Calculated properties

Task: estimate the PBE result for Cd<sub>4</sub>ZnSe<sub>5</sub> in Imm2.
Answer: calculated band gap 0.55 eV

Q: What does HSE06@PBE give for Sr<sub>2</sub>ZrGeO<sub>6</sub> in Fm-3m (constrained to the Sr<sub>2</sub>ZrSnO<sub>6</sub> lattice)?
A: The calculated band gap is 5.15 eV.

Task: estimate the PBE result for Pt<sub>2</sub>Bi in P4/nmm (constrained to the Pt<sub>2</sub>Sb lattice).
Answer: calculated band gap 0.00 eV

Q: What does PBEsol give for Cd<sub>4</sub>SSe<sub>2</sub>Te in Pm (+2.25% isotropic strain within the (010) plane) (remark: doubtful: the gap is so narrow that the bands may be crossed or inverted)?
A: The calculated band gap is 0.12 eV.

Q: What does LDA (VWN) give for omega-Nb?
A: The calculated band gap is 0.00 eV.
Experiment gives Nb (phase not stated) a band gap of 0 eV (a metal, no gap).

Task: estimate the HSE06@PBE result for WSTe in P6<sub>3</sub>mc.
Answer: calculated band gap 1.00 eV

Q: What does HSE06 give for wurtzite GaAs?
A: The calculated band gap is 1.03 eV.
As measured, GaAs (zincblende, F-43m) has a band gap of 1.42 eV (300 K, spectroscopic ellipsometry).

Q: What does LDA give for In<sub>2</sub>Ga<sub>3</sub>N<sub>5</sub> in C2 (-2% [010] uniaxial strain)?
A: The calculated band gap is 0.65 eV.
Experiment gives In2Ga3N5 (alloy, P63mc) a band gap of 2.05 eV (film, optical transmission).

Task: estimate the PBE result for YPbPSe in P4/mmm.
Answer: calculated band gap 0.00 eV

Q: What does GW (G0W0@PBE) give for WMoS<sub>4</sub> in P-6m2 (under 3 GPa pressure)?
A: The calculated band gap is 1.09 eV.
In experiments on WMoS4 (alloy, P63/mmc) at ambient pressure, the band gap is 1.4 eV (photoluminescence at ambient conditions).

Task: estimate the WC result for InGaO<sub>3</sub> II (-4.5% isotropic strain within the (11-20) plane).
Answer: calculated band gap 1.83 eV
When unstrained InGaO3 (β-Ga2O3 type, C2/m) is measured, the band gap is 3.3 eV (approximate).

Q: What does r2SCAN+SOC give for Hf<sub>2</sub>TiC<sub>3</sub> in I4/mmm?
A: The calculated band gap is 0.00 eV.